First-principles data

Calculations on the (0001) hexagonal close-packed Ti surface (18.6 Å thick film) with PBE yield a specific surface energy of 1.97 J/m². In experiments on Ti (P63/mmc), the mean surface energy is 1.7 J/m².
Calculations on a neutral H interstitial in Si3Ge2Sn (P3m1) (under +1% of biaxial strain in the (0001) plane (on the ordered crystal's own axes), 24-atom cell, from the pure elements) with LDA (remark: doubtful: it includes the strain energy of another functional's geometry) yield a formation energy of 0.88 eV.
With revPBE+D3(BJ), we obtain for As-site Sb (site 4 of 6) in InGa2Al3As6 (No. 1) (1 of 12 replaced) (remark: doubtful: it includes the strain energy of another functional's geometry) a ΔE_sub of 0.65 eV.
With HSE06, we obtain for a sheet of SnPtSe3S an ionization potential of 6.10 eV.
With PBEsol, we obtain for the (001) TiAl4 surface (No. 12) (10.2 Å thick film) (remark: doubtful: it includes the strain energy of another functional's geometry) a specific surface energy of 1.40 J/m².
Calculations on the neutral B interstitial in NiTi martensite (-1.5% biaxial strain in the (010) plane, 24-atom supercell) with PBE yield a near-Fermi-level density of states (DOS, window half-width ≈ 0.4 eV) of 0.915 states/eV per atom.
Calculations on a neutral vacant Al site (site 4 of 5) in WMoAl10 (No. 149) (36 atoms per supercell) with r2SCAN yield a near-Fermi-level density of states (DOS, window half-width ≈ 0.4 eV) of 0.260 states/eV per atom.
Calculations on HfTiGe2 (No. 38) with PBEsol (remark: without LO-TO splitting) yield an ω_max(Γ) of 274 cm⁻¹.
With PBE, we obtain for AlGa5As6 (No. 8) a cell parameter a of 7.057 Å, a b-axis length of 12.22 Å, a c-axis lattice parameter of 7.056 Å, a mass density of 4.775 g/cm3, an average nearest-neighbour interatomic distance of 2.491 Å and a conventional unit cell angle β of 109.5 °.
With PBEsol, we obtain for D019 Fe3Ga a magnetic moment per atom of 1.59 μB per atom.
Calculations on the (010) surface of Ga2AlPAs2 (Imm2) (11.9 Å film) with HSE06@PBE yield a computed Eg (direct) of 2.143 eV.
Calculations on a neutral vacant S site (2-fold site) in P4S3Se3 (No. 8) (30 atoms per supercell, pure elements as reference) with PET-OMAD-S (machine-learned potential) (remark: doubtful: it includes the strain energy of another functional's geometry) yield a formation energy of 1.35 eV.
Calculations on the (100) TaPtSi2 surface (No. 31) (5.2 Å thick film) with PBEsol yield a specific surface energy of 1.99 J/m².
Calculations on a nanosheet of MnPSe3 (No. 12) (layer count 2) with rev-vdW-DF2 yield a near-Fermi-level density of states (DOS, window half-width ≈ 0.2 eV) of 0.411 states/eV per atom, a DOS spin polarization near EF of 50.84 % and a largest local spin magnetic moment μ_spin of 4.022 μ_B.
Calculations on the (10-11) trigonal Te surface (8.4 Å thick film) with PBE (remark: doubtful) yield an average nearest-neighbour interatomic distance of 2.850 Å and a smallest interatomic separation of 2.704 Å.
With PET-MAD-S 1.6 (machine-learned potential), we obtain for Nb2Mo3W (No. 156) a Hill-averaged shear modulus GH of 78.15 GPa, a polycrystalline Young's modulus (Hill) of 203.5 GPa, a maximum phonon frequency at Γ (simulation cell) of 226.7 cm⁻¹ and a mixing energy relative to NbMo2 and NbW2 in the P-3m1 structure of 2.893 meV per atom.
Calculations on the (100) ThCr2Si2-type YIr2Si2 surface (6.0 Å thick film) with PBE yield a work function Φ of 4.42 eV.
With PBE, we obtain for SnGeSb2Te3Se2 (Cm) a cell volume per atom of 31.7 Å^3/atom.
With PBE, we obtain for MgCdZn6O8 (No. 8) (remark: doubtful: it includes the strain energy of another functional's geometry) a mixing energy relative to MgZn3O4 and CdZn3O4 in the Pm structure of 2.875 meV per atom.
Calculations on Al-site vanadium in alpha-Al2O3 (No. 167) (1 of 16 replaced) with PBE yield a ΔE_sub of 2.56 eV.
With GLLB-SC, we obtain for the (11-20) CdZnS2 surface (No. 160) (7.9 Å thick film) a computed Eg of 3.58 eV.
With rev-vdW-DF2, we obtain for a nanosheet of α-GeSe (No. 62) (1L) an ionization potential of 4.69 eV. Experimentally, GeSe (orthorhombic (GeS-type, Pnma)) has an ionisation energy of 5.47 eV (photoemission).
Calculations on S-site P in Ge2STe (No. 6) (25% P-doped) with PBEsol yield a cell parameter a of 4.157 Å, a b-axis length of 3.875 Å, a c-axis lattice parameter of 5.826 Å, an average nearest-neighbor distance at the 3-coordinate dopant site of 2.467 Å and a relative change in mean atomic volume of -2.004 %.
Calculations on a sheet of SnMgO2 (Aem2) (2 layers) with LDA (remark: doubtful: the cell isn't fully relaxed) yield a cleavage energy of 0.38 J/m².